Computed values

Formula, Space group, System, Theory, Remark, Volume [Å^3/atom], experimental value
RuRhCo2Al4, I4/mmm, -0.75% biaxial strain in the (001) plane, SevenNet-l3i5 (machine-learned potential), -, 12.6, -
Mg5ZnSTe5, P3m1, -, GGA-PBEsol, -, 30.4, -
CoPt7, Fm-3m, -, HSE, doubtful, 14.9, -
YSc6InN8, C2/m, -, r²SCAN, -, 12.1, -
elemental phosphorus, R-3m, R-3m starting geometry, rev-vdW-DF2, -, 18.1, "P (Cmce): volume = 19.03 Å³/atom (293 K, diffraction)"
V2SiAs2S2, P-6m2, -, GGA-PBEsol, -, 17.3, -
Rh4Ni3PtGe4, P-43m, at 12 GPa, PET-OMAD-S (machine-learned potential), -, 13.7, -
CoPt2Ni9, P4/mmm, -, GGA-PBEsol, -, 11.2, -
C6H16CoN10O8, P-1, -, PET-OMat-S+D3(BJ) (machine-learned potential), -, 8.7, "volume = 8.76 Å³/atom (193 K, diffraction)"
Sb2STe2, P2/m, +1% [010] uniaxial strain, PET-MAD-S 1.6+D3(BJ) (machine-learned potential), -, 30.1, -
SnGeO4, Cmmm, -2.4% biaxial strain in the (100) plane, GGA-PBEsol, -, 10.4, -
2H-tungsten(IV) telluride, P6_3/mmc, external pressure of 2 GPa, r2SCAN+rVV10, -, 24.7, -
AuRhS2, P6_3/mmc, -, r²SCAN, -, 19.0, -
Al3Te2Se2, C2/m, -, r²SCAN, -, 23.7, -
Pb2Cd2SnS5, I4mm, ε_biax = +1% in the (110) plane, HSE, -, 24.6, -
ordered SnSi2.5Ge0.5C3, R3m, -, GGA-PBEsol, -, 13.0, -